Computed values

With r²SCAN+D3(BJ), we obtain for BaInSi₂Ge (Imm2, no. 44) an electronic DOS in a window of about ±0.2 eV centered on the Fermi energy of 0.325 states/eV per atom.
With optB88-vdW, we obtain for MgPt₂In intermetallic (I4/mmm, no. 139) an electronic DOS in a window of about ±0.2 eV centered on the Fermi energy of 0.363 states/eV per atom, an avg. Fermi velocity vF of 7.525 10⁵ m/s, a Voigt–Reuss–Hill shear modulus of 49.62 GPa, a Hill-averaged Young's modulus of 133.7 GPa, an elastic constant C11 of 198.2 GPa and an elastic constant C12 of 98.55 GPa.
With HSE06 hybrid DFT, we obtain for Hf₂CuAl intermetallic (Pmmm, no. 47) an electronic DOS in a window of about ±0.2 eV centered on the Fermi energy of 0.519 states/eV per atom and an avg. Fermi velocity vF of 5.074 10⁵ m/s.
With DFT (PBEsol), we obtain for ScPdIn₅ intermetallic (P4/mmm, no. 123) an electronic DOS in a window of about ±0.2 eV centered on the Fermi energy of 0.398 states/eV per atom, a Voigt–Reuss–Hill shear modulus of 28.09 GPa, a Hill-averaged Young's modulus of 74.90 GPa, an elastic constant C11 of 125.9 GPa, an elastic constant C12 of 36.80 GPa and an elastic constant C13 of 57.15 GPa.
With r²SCAN-L, we obtain for Ti₂WCu intermetallic (P4/mmm, no. 123) an electronic DOS in a window of about ±0.2 eV centered on the Fermi energy of 1.012 states/eV per atom and an avg. Fermi velocity vF of 3.199 10⁵ m/s.
Calculations on ordered BaCdZn₀.₅Hg₀.₅Au₂ (C222, no. 21) with DFT (PBEsol) (remark: doubtful) yield an electronic DOS in a window of about ±0.2 eV centered on the Fermi energy of 0.468 states/eV per atom.
Calculations on HfZr₂Se₃Te₃ (P3m1, no. 156) with r²SCAN+rVV10 yield an electronic DOS in a window of about ±0.2 eV centered on the Fermi energy of 0.182 states/eV per atom.
With DFT (PBEsol), we obtain for W₂MoSi (tungsten molybdenum silicide) (Ama2, no. 40) (on the lattice of V2MoSi) an electronic DOS in a window of about ±0.2 eV centered on the Fermi energy of 0.389 states/eV per atom.
Calculations on Pt3Cd (Pm-3m) (on the lattice of Pt3In) with HISS+SOC (remark: doubtful) yield an electronic DOS in a window of about ±0.2 eV centered on the Fermi energy of 0.658 states/eV per atom and an avg. Fermi velocity vF of 4.766 10⁵ m/s.
With DFT-LDA, we obtain for AgCuAl intermetallic (Fmmm, no. 69) an electronic DOS in a window of about ±0.2 eV centered on the Fermi energy of 0.318 states/eV per atom.
Calculations on Sb₂AlNAs₂ (P3m1, no. 156) with HSE06 hybrid DFT yield an electronic DOS in a window of about ±0.2 eV centered on the Fermi energy of 0.340 states/eV per atom.
With AM05, we obtain for Au₂In₂BiSb (gold indium bismuth antimonide) (R3m, no. 160) an electronic DOS in a window of about ±0.2 eV centered on the Fermi energy of 0.386 states/eV per atom.
Calculations on W₃Rh intermetallic (Immm, no. 71) (on the lattice of W3Ag) with HSE06 hybrid DFT yield an electronic DOS in a window of about ±0.2 eV centered on the Fermi energy of 0.743 states/eV per atom and an avg. Fermi velocity vF of 3.967 10⁵ m/s.
Calculations on NiAuIn intermetallic (Imma, no. 74) (+2% uniaxial strain along [010]) with BLYP yield an electronic DOS in a window of about ±0.2 eV centered on the Fermi energy of 0.368 states/eV per atom, a strain energy Es of 1.330 meV atom⁻¹ and an applied uniaxial stress (σ > 0 for tension) of 1.091 GPa.
With DFT (PBEsol), we obtain for TaMoZn₄ intermetallic (F4̄3m, no. 216) an electronic DOS in a window of about ±0.2 eV centered on the Fermi energy of 0.430 states/eV per atom, a Voigt–Reuss–Hill shear modulus of 108.6 GPa, a Hill-averaged Young's modulus of 271.5 GPa, an elastic constant C11 of 336.7 GPa, an elastic constant C12 of 103.6 GPa and an elastic constant C44 of 103.5 GPa.
Calculations on NbW (Cmmm) with LAK yield an electronic DOS in a window of about ±0.2 eV centered on the Fermi energy of 0.772 states/eV per atom, an avg. Fermi velocity vF of 6.260 10⁵ m/s, a direction-averaged ωp of 7.614 eV and a direction-averaged ρλ of 6.701 10⁻¹⁶ Ω m².
Calculations on Eu2O2Se (P-3m1) (-2% uniaxial strain along [11-20]) with r2SCAN meta-GGA yield an electronic DOS in a window of about ±0.2 eV centered on the Fermi energy of 0.862 states/eV per atom, a spin polarization near EF of 92.89 %, a largest atomic spin magnetic moment of 6.144 μB, a strain energy Es of 2.639 meV atom⁻¹ and an applied uniaxial stress (σ > 0 for tension) of -2.253 GPa.
Calculations on ordered Si₀.₅Ge₀.₃₇₅Sn₀.₁₂₅ (Cm, no. 8) (-1% biaxial strain in the (001) plane) with DFT (PBEsol) yield an electronic DOS in a window of about ±0.2 eV centered on the Fermi energy of 0.046 states/eV per atom, a strain energy Es of 1.858 meV atom⁻¹ and a mean in-plane stress σ∥ (positive = tensile) of -1.284 GPa.
With HSEsol, we obtain for PdCd intermetallic (Pm3̄m, no. 221) an electronic DOS in a window of about ±0.2 eV centered on the Fermi energy of 0.336 states/eV per atom.
With OFR2, we obtain for MoPt₂Au intermetallic (P4/mmm, no. 123) (on the lattice of MoPt2Cu) an electronic DOS in a window of about ±0.2 eV centered on the Fermi energy of 0.518 states/eV per atom and an avg. Fermi velocity vF of 5.376 10⁵ m/s.
With DFT-LDA, we obtain for molybdenum (Im3̄m, no. 229) (-0.5% uniaxial strain along [110]) an electronic DOS in a window of about ±0.2 eV centered on the Fermi energy of 0.625 states/eV per atom, an avg. Fermi velocity vF of 8.148 10⁵ m/s, a direction-averaged ωp of 9.103 eV, a direction-averaged ρλ of 5.638 10⁻¹⁶ Ω m², a strain energy Es of 0.429 meV atom⁻¹ and an applied uniaxial stress (σ > 0 for tension) of -1.583 GPa. Experimentally, Mo (Im-3m) has a product of resistivity and mean free path of 6.2 10⁻¹⁶ Ω m² (film, 295 K, by Fuchs' model, Fuchs-Sondheimer fit of resistivity against thickness). Experimentally, unstrained Mo (Im-3m) has a plasma energy of 7.2 eV (295 K, Drude fit).
Calculations on SnWSSe₃ (P3m1, no. 156) with DFT (PBEsol) yield an electronic DOS in a window of about ±0.2 eV centered on the Fermi energy of 0.179 states/eV per atom.
Calculations on Ti₃ReCo₂ intermetallic (P4/mmm, no. 123) with DFT-LDA yield an electronic DOS in a window of about ±0.2 eV centered on the Fermi energy of 0.733 states/eV per atom.
Calculations on ordered Zr₀.₅Ti₀.₅V₂ (F4̄3m, no. 216) with r2SCAN meta-GGA yield an electronic DOS in a window of about ±0.2 eV centered on the Fermi energy of 2.159 states/eV per atom, a direction-averaged ωp of 3.870 eV and a direction-averaged ρλ of 7.079 10⁻¹⁶ Ω m².